When lithium aluminum selenide [Pna2_1] is calculated with r²SCAN+rVV10, the volume is 23 Å³/atom.
When HfTeSe [P3m1] is calculated with r²SCAN+D4, the volume is 29 Å³/atom.
When ScAl3C2O2 [P3m1] is calculated with r²SCAN+rVV10, the volume is 11 Å³/atom.
When TaBi [P4/nmm] is calculated with DFT (PBE), the volume is 26 Å³/atom.
When NbI2Br [C2/m] is calculated with r²SCAN+rVV10, the volume is 32 Å³/atom.
When PbPdF6 [R-3] is calculated with DFT (r2SCAN), the volume is 15 Å³/atom.
We ran r²SCAN+rVV10 on mercury(I) chloride [P2_1/c] and found that its volume is 26 Å³/atom. Experimentally, HgCl (I4/mmm) has a volume of 27.35 Å³/atom (diffraction).
When FeVO2(OH)2 [Fdd2] is calculated with r²SCAN+U, the volume is 8 Å³/atom.
We ran HSEsol on ordered Ge0.5Si0.5C [I-42d] and found that its volume is 11 Å³/atom.
We ran r²SCAN+rVV10 on potassium metathioborate [R-3c] and found that its volume is 24 Å³/atom. Experiment gives it a volume of 24.41 Å³/atom (diffraction).
We ran DFT (r2SCAN) on TiMoCu [P4/nmm] and found that its volume is 14 Å³/atom.
When K2AgBi [Cmcm] is calculated with DFT (r2SCAN), the volume is 36 Å³/atom. When K2AgBi (C2221) is measured, the volume is 35.01 Å³/atom (diffraction).
When SrCaCuH6 [P4/nmm] is calculated with DFT (r2SCAN), the volume is 11 Å³/atom.
We ran r²SCAN+U+rVV10 on CaMnF5 [C2/c] and found that its volume is 14 Å³/atom. In the lab, CaMnF5 (P2/c) shows a volume of 14.28 Å³/atom (293 K, diffraction).
We ran DFT (r2SCAN) on Sr2C2S [C2/m] and found that its volume is 23 Å³/atom.
When TiO2 [Fd-3m] is calculated with DFT (r2SCAN), the volume is 12 Å³/atom. Experiment gives TiO2 (P42/mnm) a volume of 10.40 Å³/atom (diffraction).
When Mo5As4 [I4/m] is calculated with DFT (PBE), the volume is 17 Å³/atom.
When VMo3Si8 [P4/mmm] is calculated with DFT (r2SCAN), the volume is 13 Å³/atom.
When CsGa25Ge23Te24 [R3] is calculated with r²SCAN+rVV10, the volume is 32 Å³/atom.
When Ta4W3 [I4/mmm] is calculated with DFT (r2SCAN), the volume is 17 Å³/atom.
We ran r²SCAN+rVV10 on KNaNi2F6 [R32] and found that its volume is 12 Å³/atom.
We ran DFT (r2SCAN) on Ba2LuPaO6 [I4/m] and found that its volume is 16 Å³/atom.
We ran HSEsol on HfIBr2 [C2/m] and found that its volume is 33 Å³/atom.
When SCl8 [Cm] is calculated with rev-vdW-DF2, the volume is 29 Å³/atom.
We ran r²SCAN+rVV10 on Han purple (BaCuSi2O6) [I4/mmm] and found that its volume is 14 Å³/atom. Experimentally, BaCuSi2O6 (I41/acd) has a volume of 14.07 Å³/atom (293 K, diffraction).
We ran DFT (r2SCAN) on ordered AgCd0.5Zn0.5 [Fm-3m] and found that its volume is 17 Å³/atom.
We ran r²SCAN+U on Sm2MnSbO7 [Imma] and found that its volume is 13 Å³/atom.
We ran DFT (r2SCAN) on CuIn8Sn [P4/mmm] and found that its volume is 25 Å³/atom.
We ran r²SCAN+rVV10 on Tl2CuScBr6 [Fm-3m] and found that its volume is 29 Å³/atom.
When NpIr2Sn2 [P4/nmm] is calculated with DFT (r2SCAN), the volume is 21 Å³/atom.
We ran DFT (r2SCAN) on NaLiBeF4 [P6_3] and found that its volume is 12 Å³/atom.
We ran r²SCAN+U on MgV2O4 [P1] and found that its volume is 11 Å³/atom. When MgV2O4 (Fd-3m) is measured, the volume is 10.66 Å³/atom (diffraction).